Simulation summary

- BiCdVO5 (Pna2_1, no. 33): r2SCAN shifted to the HSE06 gap refractive index in the long-wavelength limit 2.17, electronic part of the relative permittivity (ε_el) 4.69, refractive index at 589 nm 2.24, birefringence Δn at long wavelengths 0.018, Δn at 589 nm 0.016, V-number 21
- SrAuScTe3 (Cmcm, no. 63): r2SCAN+rVV10 shifted to the HSE06 gap refractive index in the long-wavelength limit 3.21, electronic part of the relative permittivity (ε_el) 10.3, refractive index at 589 nm 4.02, birefringence Δn at long wavelengths 0.218, Δn at 589 nm 0.803, direct optical absorption onset E_onset at 1 μm⁻¹ 1.15 eV
- Na3Y3HfSe8 (R-3m, no. 166): r2SCAN+rVV10 shifted to the HSE06 gap refractive index in the long-wavelength limit 2.42, electronic part of the relative permittivity (ε_el) 5.88, refractive index at 589 nm 2.63, birefringence Δn at long wavelengths 0.185, Δn at 589 nm 0.273, direct optical absorption onset E_onset at 1 μm⁻¹ 2.61 eV
- Y2ZnNiO6 (R-3, no. 148): r2SCAN+U shifted to the HSE06 gap refractive index in the long-wavelength limit 2.55, electronic part of the relative permittivity (ε_el) 6.53, refractive index at 589 nm 2.85, birefringence Δn at long wavelengths 0.039, Δn at 589 nm 0.028, V-number 5.3
- Na2TlTaO4 (I-42m, no. 121): r2SCAN shifted to the HSE06 gap refractive index in the long-wavelength limit 1.91, electronic part of the relative permittivity (ε_el) 3.63, refractive index at 589 nm 1.96, birefringence Δn at long wavelengths 0.008, Δn at 589 nm 0.013, V-number 25
- Li3UO4 (I4/mmm, no. 139): r2SCAN+U shifted to the HSE06 gap refractive index in the long-wavelength limit 1.95, electronic part of the relative permittivity (ε_el) 3.79, refractive index at 589 nm 1.98, birefringence Δn at long wavelengths 0.111, Δn at 589 nm 0.114, V-number 38
- Ba2LaOsO6 (Fm-3m): r2SCAN shifted to the HSE06 gap refractive index in the long-wavelength limit 2.20, electronic part of the relative permittivity (ε_el) 4.84, refractive index at 589 nm 2.34, direct optical absorption onset E_onset at 1 μm⁻¹ 2.82 eV, theoretical absorption onset relative to the band gap 0.87 eV, direct optical absorption onset E_onset at 10 μm⁻¹ 2.90 eV
- MnAlF5 (Immm, no. 71): r2SCAN+U shifted to the HSE06 gap refractive index in the long-wavelength limit 1.41, electronic part of the relative permittivity (ε_el) 2.00, refractive index at 589 nm 1.42, birefringence Δn at long wavelengths 0.013, Δn at 589 nm 0.013, V-number 100
- Ba5Ti2As6 (Pbam, no. 55): r2SCAN+rVV10 shifted to the HSE06 gap refractive index in the long-wavelength limit 3.08, electronic part of the relative permittivity (ε_el) 9.46, refractive index at 589 nm 3.59, birefringence Δn at long wavelengths 0.233, Δn at 589 nm 0.187, direct optical absorption onset E_onset at 1 μm⁻¹ 1.31 eV
- Na4Er3YSe8 (R-3m): r2SCAN+rVV10 shifted to the HSE06 gap refractive index in the long-wavelength limit 2.36, electronic part of the relative permittivity (ε_el) 5.57, refractive index at 589 nm 2.51, birefringence Δn at long wavelengths 0.127, Δn at 589 nm 0.173, direct optical absorption onset E_onset at 1 μm⁻¹ 3.65 eV
- ordered K2.5Li0.5Bi (P6_3/mmc, no. 194): r2SCAN+rVV10 shifted to the HSE06 gap refractive index in the long-wavelength limit 2.70, electronic part of the relative permittivity (ε_el) 7.28, refractive index at 589 nm 3.51, birefringence Δn at long wavelengths 0.184, Δn at 589 nm 1.072, direct optical absorption onset E_onset at 1 μm⁻¹ 0.83 eV
- PbMgGe2Cl8 (P-1, no. 2): r2SCAN+rVV10 shifted to the HSE06 gap refractive index in the long-wavelength limit 1.98, electronic part of the relative permittivity (ε_el) 3.92, refractive index at 589 nm 2.04, birefringence Δn at long wavelengths 0.073, Δn at 589 nm 0.080, V-number 22
- C5H2S4 (P2_12_12_1, no. 19): r2SCAN+rVV10 shifted to the HSE06 gap refractive index in the long-wavelength limit 2.19, electronic part of the relative permittivity (ε_el) 4.80, refractive index at 589 nm 2.39, birefringence Δn at long wavelengths 0.776, Δn at 589 nm 1.053, direct optical absorption onset E_onset at 1 μm⁻¹ 2.82 eV
- TiNb2O7 (Cm, no. 8): r2SCAN shifted to the HSE06 gap refractive index in the long-wavelength limit 2.20, electronic part of the relative permittivity (ε_el) 4.84, refractive index at 589 nm 2.29, birefringence Δn at long wavelengths 0.042, Δn at 589 nm 0.065, V-number 19; vs lab value: TiNb2O7 (alloy, C2/m): refractive index = 2.37 (at 589 nm, spectroscopic ellipsometry)
- CuHg2TeO6 (C2/m): r2SCAN shifted to the HSE06 gap refractive index in the long-wavelength limit 2.31, electronic part of the relative permittivity (ε_el) 5.34, refractive index at 589 nm 2.50, birefringence Δn at long wavelengths 0.250, Δn at 589 nm 0.349, direct optical absorption onset E_onset at 1 μm⁻¹ 2.46 eV
- K2Ca4USi4O16 (P-1): r2SCAN shifted to the HSE06 gap refractive index in the long-wavelength limit 1.66, electronic part of the relative permittivity (ε_el) 2.76, refractive index at 589 nm 1.68, birefringence Δn at long wavelengths 0.056, Δn at 589 nm 0.056, V-number 50
- Cs4Sb2S5 (Cm, no. 8): r2SCAN+rVV10 shifted to the HSE06 gap refractive index in the long-wavelength limit 2.01, electronic part of the relative permittivity (ε_el) 4.05, refractive index at 589 nm 2.12, birefringence Δn at long wavelengths 0.122, Δn at 589 nm 0.153, V-number 12
- GdAgSeS (P2_1, no. 4): r2SCAN shifted to the HSE06 gap refractive index in the long-wavelength limit 2.68, electronic part of the relative permittivity (ε_el) 7.20, refractive index at 589 nm 2.98, birefringence Δn at long wavelengths 0.090, Δn at 589 nm 0.085, direct optical absorption onset E_onset at 1 μm⁻¹ 2.46 eV
- Mg(NH3)2Cl2 (C2/m, no. 12): r2SCAN+rVV10 shifted to the HSE06 gap refractive index in the long-wavelength limit 1.62, electronic part of the relative permittivity (ε_el) 2.62, refractive index at 589 nm 1.64, birefringence Δn at long wavelengths 0.045, Δn at 589 nm 0.046, V-number 57
- RaSr(O2)2 (C2/m, no. 12): r2SCAN shifted to the HSE06 gap refractive index in the long-wavelength limit 1.77, electronic part of the relative permittivity (ε_el) 3.13, refractive index at 589 nm 1.79, birefringence Δn at long wavelengths 0.138, Δn at 589 nm 0.148, V-number 46
- Ag2S (P4/nmm, no. 129): r2SCAN+rVV10 shifted to the HSE06 gap refractive index in the long-wavelength limit 2.82, electronic part of the relative permittivity (ε_el) 7.94, refractive index at 589 nm 3.49, birefringence Δn at long wavelengths 0.253, Δn at 589 nm 0.824, direct optical absorption onset E_onset at 1 μm⁻¹ 2.07 eV; vs lab value: Ag2S (P21/c): refractive index = 3.55 (at 589 nm)
- C9H7BrO2 (P1, no. 1): r2SCAN+rVV10 shifted to the HSE06 gap refractive index in the long-wavelength limit 1.81, electronic part of the relative permittivity (ε_el) 3.28, refractive index at 589 nm 1.86, birefringence Δn at long wavelengths 0.315, Δn at 589 nm 0.371, V-number 21
- PbIn2I2Cl2 (C2/m, no. 12): r2SCAN+rVV10 shifted to the HSE06 gap refractive index in the long-wavelength limit 2.48, electronic part of the relative permittivity (ε_el) 6.16, refractive index at 589 nm 2.83, birefringence Δn at long wavelengths 0.387, Δn at 589 nm 0.668, direct optical absorption onset E_onset at 1 μm⁻¹ 2.03 eV
- MoSeS3Cl (P-1, no. 2): r2SCAN+rVV10 shifted to the HSE06 gap refractive index in the long-wavelength limit 2.80, electronic part of the relative permittivity (ε_el) 7.82, refractive index at 589 nm 3.11, birefringence Δn at long wavelengths 0.401, Δn at 589 nm 0.595, direct optical absorption onset E_onset at 1 μm⁻¹ 2.50 eV
- Sr2IrNbO6 (Fm-3m, no. 225): r2SCAN shifted to the HSE06 gap refractive index in the long-wavelength limit 2.37, electronic part of the relative permittivity (ε_el) 5.64, refractive index at 589 nm 2.51, V-number 12, direct optical absorption onset E_onset at 1 μm⁻¹ 3.72 eV, theoretical absorption onset relative to the band gap 0.67 eV
- KMgAsI6 (P312): r2SCAN+rVV10 shifted to the HSE06 gap refractive index in the long-wavelength limit 2.31, electronic part of the relative permittivity (ε_el) 5.32, refractive index at 589 nm 2.53, birefringence Δn at long wavelengths 0.069, Δn at 589 nm 0.112, V-number 6.8
- SrMg2Al2N4 (Cm, no. 8): r2SCAN shifted to the HSE06 gap refractive index in the long-wavelength limit 2.13, electronic part of the relative permittivity (ε_el) 4.54, refractive index at 589 nm 2.20, birefringence Δn at long wavelengths 0.061, Δn at 589 nm 0.076, V-number 23
- Cd3Zn3(BO3)4 (R3, no. 146): r2SCAN shifted to the HSE06 gap refractive index in the long-wavelength limit 1.76, electronic part of the relative permittivity (ε_el) 3.11, refractive index at 589 nm 1.79, birefringence Δn at long wavelengths 0.095, Δn at 589 nm 0.102, V-number 45
- NbO2F (Cc): r2SCAN shifted to the HSE06 gap refractive index in the long-wavelength limit 2.00, electronic part of the relative permittivity (ε_el) 3.99, refractive index at 589 nm 2.07, birefringence Δn at long wavelengths 0.320, Δn at 589 nm 0.361, V-number 20
- C10H8CdClN3O2 (P-1, no. 2): r2SCAN+rVV10 shifted to the HSE06 gap refractive index in the long-wavelength limit 1.79, electronic part of the relative permittivity (ε_el) 3.21, refractive index at 589 nm 1.85, birefringence Δn at long wavelengths 0.376, Δn at 589 nm 0.445, V-number 19
- Rb2BaCd2Se4 (C2/m): r2SCAN+rVV10 shifted to the HSE06 gap refractive index in the long-wavelength limit 2.19, electronic part of the relative permittivity (ε_el) 4.82, refractive index at 589 nm 2.37, birefringence Δn at long wavelengths 0.041, Δn at 589 nm 0.038, direct optical absorption onset E_onset at 1 μm⁻¹ 2.31 eV
- RaMn2O4 (P2_1/m, no. 11): r2SCAN+U shifted to the HSE06 gap refractive index in the long-wavelength limit 2.04, electronic part of the relative permittivity (ε_el) 4.15, refractive index at 589 nm 2.09, birefringence Δn at long wavelengths 0.246, Δn at 589 nm 0.278, V-number 25